Computed values

rhombohedral GdCsS2 [R-3m] by r2SCAN+rVV10 -> average volume per atom 29.3 Å³ per atom [lab value: volume 29.41 Å³/atom (293 K, diffraction)]
NOF [Pnma] by HSE -> computed E_g^dir 5.00 eV
anti-NiAs-type RhB by GGA-PBEsol -> fully quasi-harmonic average linear thermal expansivity at 300 K using the PBEsol functional 7.8 ×10⁻⁶ K⁻¹, fraction of the positive thermal expansion canceled by negative-Grüneisen modes at 300 K (PBEsol) 0.0 %
tetragonal AuBa2Li6 [P4mm], compare: mixture by RPBE -> RPBE equilibrium volume 30.79 Å³ per atom, RPBE enthalpy of formation ΔH_f at 0 K -0.152 eV/atom
LuZn2Ga2 [I4/mmm] by a learned potential, which relaxed it where DFT didn't -> average atomic volume at the MLIP-relaxed geometry 17.54 Å³ per atom, ΔE_f (MLIP-only relaxation) -0.354 eV/atom, energy above hull (E_hull) from relaxation with only a machine learning interatomic potential 58 meV per atom
NaLiCl2 [I41/amd] by r2SCAN+rVV10 -> formation energy from the elements -2.12 eV/atom
monoclinic Pt2GeSiTe2 [P2_1] by r²SCAN -> average volume per atom 20.3 Å³ per atom
BaPb2As2 [P-3m1] by HSE06 with spin-orbit coupling -> HSE06 band gap including spin–orbit coupling 0.00 eV, signed inversion gap at the HSE06 level (positive if normal, negative if inverted) 0.01 eV, HSE06 topologically non-trivial gap 0.00 eV